We ran DSH on Se_Ge in germanium disulfide in P4₂/nmc (substituted fraction x = 1/8) and found that its computed largest eigenvalue gap in the neighborhood of the Fermi level is 2.437 eV and its computed occupied-unoccupied gap is 2.437 eV. When undoped GeS2 (amorphous) is measured, the optical gap is 3.07 eV (298 K, Tauc gap).
We ran PET-OMat-S (machine-learned potential) on BaPb₄Te₂S₃ in Imm2 and found that its highest Gamma-point phonon wavenumber of the calculated cell is 204.2 cm-1.
We ran rev-vdW-DF2 on a 2D slab of GaTeSiAs in P3m1 (4-layer-thick film) and found that its cleavage energy is 0.3 J/m^2.
When Rh₂Cu₂Zn₃(0001) surface in R3̄m (t_film = 12.0 Å) is calculated with r²SCAN, the work function φ is 4.6 eV.
When ordered GaAs₀.₅Sb₀.₅(100) surface in Pmn2₁ (t_film = 10.4 Å) is calculated with r²SCAN, the electron affinity χ is 4.0 eV.
We ran LDA on Zr₂RuZn(110) surface in P4/mmm (t_film = 11.5 Å) and found that its work function φ is 4.2 eV.
When ordered Al₀.₅In₀.₅B₂NSb₂ in Cm is calculated with MACE-MPA-0 (machine-learned potential), the aggregate shear-wave velocity V_S is 2.397 km s⁻¹ and the Debye temperature (elastic) is 307.3 K.
When Heusler MnCo₂Ge is calculated with WC, the magnetization M is 1.3 μB/atom. Experiment gives MnCo2Ge (Fm-3m) a saturation moment per atom of 1.25 μB (polycrystal, 4.2 K, magnetisation at 70 kOe).
We ran GGA-PBEsol on Y₄GeBiTe₂ in P2/m and found that its heat of formation is -1.2 eV per atom.
When Ga₆N₃P₂As in Pm is calculated with r2SCAN+D4, the near-Fermi-level density of states (DOS, window half-width ≈ 0.4 eV) is 0.026 states/eV per atom.
We ran LDA on Au_Bi (q = 0) in AuNiBi in F4̄3m (simulation box of 24 atoms) and found that its near-Fermi-level density of states (DOS, window half-width ≈ 0.4 eV) is 0.591 states/eV per atom.
We ran MVS on Ag₉In₂Bi in P4/mmm and found that its near-Fermi-level density of states (DOS, window half-width ≈ 0.4 eV) is 0.273 states/eV per atom.
When the (11-20) surface of AuAgCuIn in P3m1 (7.5 Å film) is calculated with GGA-PBEsol, the work function φ is 4.4 eV.
We ran EAM (force field) on FeAgPd5Cu2 in Fmm2 and found that its aggregate shear-wave velocity V_S is 2.062 km s⁻¹ and its Debye temperature (elastic) is 286.4 K.
When the (11-20) surface of BaSrTe2 in R3m (4.7 Å film) is calculated with GGA-PBEsol, the computed E_g is 1.9 eV.
We ran HSE on Ti_Nb (site 1 of 2) in NbRh in P2/m (substituted fraction x = 1/12) (remark: doubtful: the cell isn't fully relaxed) and found that its substitution energy is -1.3 eV.
We ran HSE on Ti₆CN₂O₃(100) surface in C2/m (t_film = 19.1 Å) and found that its work function φ is 2.1 eV.
When Ca₂RhZn₃(101̄0) surface in P6₃/mmc (t_film = 4.6 Å) is calculated with r²SCAN, the average distance from each atom to its closest neighbor is 2.721 Å, the vertical distance between the film's topmost and bottommost nuclei is 3.307 Å and the minimum distance between any two atoms is 2.488 Å.
We ran rVV10 on a sheet of Bi2In2Sb2Te9 in Cm (2 layers) and found that its cleavage energy is 0.4 J/m^2.
When a (112̄0)-oriented film of lead telluride (approximately 11 Å thick, with Hg on the outermost Pb sites) is calculated with optB86b-vdW, the computed min. direct gap is 0.646 eV.
We ran HSE on Li_Zn (8-fold site) in Ca₃Zn₄ in C2/m (substituted fraction x = 1/20) and found that its near-Fermi-level density of states (DOS, window half-width ≈ 0.4 eV) is 0.569 states/eV per atom.
When MgPb₂Sn₂Se₅ in Imm2 is calculated with r²SCAN, the unit-cell parameter a is 4.196 Å, the lattice parameter b is 6.042 Å and the lattice constant c is 21.31 Å.
When Sr₂IrPt in R3m is calculated with SevenNet-l3i5 (machine-learned potential), the average volume per atom is 35 Å^3/atom.
We ran PET-OMAD-S (machine-learned potential) on ordered Ba₁.₇₅Sr₀.₂₅GeAs₂ in P1 and found that its aggregate shear-wave velocity V_S is 1.955 km s⁻¹ and its Debye temperature (elastic) is 207.9 K.
When CuAg3Zn2Si2S8 in C2 is calculated with PET-MAD-S 1.6+D3(BJ) (machine-learned potential), the average volume per atom is 20 Å^3/atom.
When Zr_Y (6-fold site) in Y₈S₇ in I4/mmm (substituted fraction x = 1/16) is calculated with SOGGA, the computed occupied-unoccupied gap is 0.000 eV.
When a neutral Sn vacancy in ZnSn4 in C2/c (30-atom cell) is calculated with WC, the near-Fermi-level density of states (DOS, window half-width ≈ 0.4 eV) is 0.474 states/eV per atom.
When a neutral Se vacancy (site 5 of 5) in TiSn4Se10 in P-3m1 (45-atom cell, from the pure elements) is calculated with PET-OMat-S (machine-learned potential) (remark: doubtful: it includes the strain energy of another functional's geometry), the formation enthalpy is 0.9 eV.
We ran MEAM (force field) on MnCoNi2 in I4/mmm and found that its average volume per atom is 11 Å^3/atom.
We ran HSE on PtZn₇ in Fm3̄m and found that its heat of formation is -0.2 eV per atom.
We ran GGA-PBEsol on Ba₂Cu₂CoO₂SeS in Cmmm and found that its mass per unit volume is 6.578 g/cc, its average distance from each atom to its closest neighbor is 2.306 Å, its unit-cell parameter a is 5.503 Å, its lattice parameter b is 20.05 Å, its lattice constant c is 5.525 Å and its average distance d_avg from S to the 4 nearest atoms is 2.351 Å.
We ran GGA-PBEsol on Y₂IrSi₂(100) surface in P4/mbm (t_film = 6.4 Å) and found that its work function φ is 3.5 eV.